DFT results

- Ta3W4 in I4/mmm, tetragonal: RPBE (remark: −1.61 eV on another face) ΔE_OH* (RPBE) -1.385 eV
- ordered Zr0.5Ti0.5Se2 in P2/m, monoclinic, (001) facet: r2SCAN+rVV10 electron work function 5.59 eV
- Cu3Mo2O9 in P-1, triclinic: DFT-r2SCAN volume per atom 13.4 Å³/atom [observed: Cu3Mo2O9 (Pna21): volume = 13.74 Å³/atom (diffraction)]
- PbTe2 in I4/mcm, tetragonal: DFT-r2SCAN theoretical energy band gap 0.00 eV
- antiperovskite Co3InN, (100) facet: DFT-r2SCAN r2SCAN energy change on adsorption of NH3 without dissociation -0.71 eV
- Ni6Y3Zn2 in Im-3m, cubic: r2SCAN+rVV10 E_form -0.42 eV atom⁻¹
- LiSCN in Pnma: DFT-r2SCAN net magnetization 0.00 Bohr magnetons per atom
- Sc3ReO in Pm-3m: DFT-r2SCAN elastic shear modulus 42 GPa, modulus of elasticity in tension 115 GPa
- CoGe3Hf3 in C2/m, monoclinic: DFT-r2SCAN volume per atom 16.9 Å³/atom
- CoPZr in Pnma, orthorhombic: DFT-r2SCAN E_form -1.14 eV atom⁻¹
- Ce4GeTe3 in I4/mmm, tetragonal: r2SCAN+rVV10 net magnetization 0.03 Bohr magnetons per atom
- YWN3 in C2/c: DFT-HSE06 theoretical smallest direct gap 3.55 eV
- ordered Ag2Ge0.125Si0.875S3 in P1, triclinic: r2SCANh volume per atom 21.6 Å³/atom
- Lu2Te3 in Fddd, start: r²SCAN, carriers: electrons: G0W0@r2SCAN, with spin-orbit coupling where it matters, at 300 K G0W0 electron density-of-states effective mass 0.87 m0
- CuGa2SbTe2 in I-4m2, tetragonal: DFT-r2SCAN mass density 5.76 g/cm³, energy above the lowest-energy combination of other phases 10 meV/atom, atomization energy per atom 3.07 eV atom⁻¹
- FeMgO14P4V in P1, triclinic: r2SCAN+U elastic shear modulus 44 GPa, modulus of elasticity in tension 108 GPa
- N16NaNb15 in Fmm2, orthorhombic, single sodium impurity atom: DFT-r2SCAN dissolution energy of the dopant 0.33 eV, dopant solution enthalpy ΔH_sol at the solid solubility limit 0.67 eV, impurity relaxation volume Ω_rel 0.1 Å³, dopant–vacancy binding energy 0.20 eV
- In3Nd2Rh4 in Cmce, orthorhombic, (111) facet: DFT-r2SCAN surface energy 1.33 J m-2
- BaBrCl in P4/nmm: r2SCAN+rVV10 E_form -2.79 eV atom⁻¹
- Ba2NiRh in R3m, (0001) surface: RPA, on RPBE's structures RPA adsorption energy of H -0.48 eV
- Ga2MgN4Si in Pmn2_1, orthorhombic: DFT-r2SCAN volume per atom 11.0 Å³/atom
- CrF8Rb2 in Pnma, orthorhombic: r2SCAN+rVV10 mass density 3.97 g/cm³, energy above the lowest-energy combination of other phases 93 meV/atom, atomization energy per atom 3.60 eV atom⁻¹
- wurtz-kesterite copper zinc germanium sulfide, (010) facet: HSE06, as a correction to r2SCAN+rVV10 HSE06 E_vac − E_VBM at the most stable surface 5.87 eV, electron affinity χ calculated with HSE06 3.82 eV
- NASICON-type Nb2O12P3: r2SCAN+rVV10 (remark: the magnetic order is undecided) net magnetization 0.06 Bohr magnetons per atom
- MnFeSiO4 in Pnma: r2SCAN+U (remark: without LO-TO splitting) highest optical phonon frequency at Γ 940 1/cm
- O12Sc6W in R-3, rhombohedral: DFT-HSE06 E_form -3.41 eV atom⁻¹ [observed: formation enthalpy = -6577.2 kJ/mol]
- BiCa2CrO6 in P2_1/c, monoclinic: r2SCAN+rVV10 E_form -2.38 eV atom⁻¹
- ordered Sr2MnGe1.75Si0.25OS6 in Cm, monoclinic: DFT-r2SCAN theoretical energy band gap 2.46 eV
- AlBe3Ta2 in P6_3/mmc, hexagonal: DFT-r2SCAN elastic shear modulus 135 GPa, modulus of elasticity in tension 321 GPa
- Al31As24ReSb8 in R3m, rhombohedral: DFT-HSE06 theoretical energy band gap 0.91 eV
- Pb3V2O8 in R-3m: DFT-r2SCAN volume per atom 14.5 Å³/atom [observed: volume = 16.27 Å³/atom (diffraction)]
- Al3Cu2Eu in P6/mmm, hexagonal, (10-10) facet: PET-MAD, on structures that it relaxed and DFT didn't (remark: on the EuAl side of (10−10), next to Al and Eu) activation energy for dissociative chemisorption of N2(g) (ML potential energies and geometries) 0.80 eV, dissociation barrier of adsorbed N2 (MLIP, on MLIP-relaxed structures) 0.97 eV, transition-state energy for N2 dissociation (MLIP energies and geometries) 0.802 eV